Computed values

According to DFT (PBE), ordered Sc$_{0.8}$Al$_{0.2}$N (C2/m) (+1.5% isotropic strain within the (010) plane) has a distance from Al to its farthest first-shell neighbor of 2.221 Å and a strain along the (010) plane normal of -0.644 %. According to r²SCAN+D3(BJ), zinc-blende BP has a calculated direct band gap of 3.614 eV. Measurements on BP (F-43m) find a smallest direct gap of 4.25 eV (film, photo- and electroreflectance).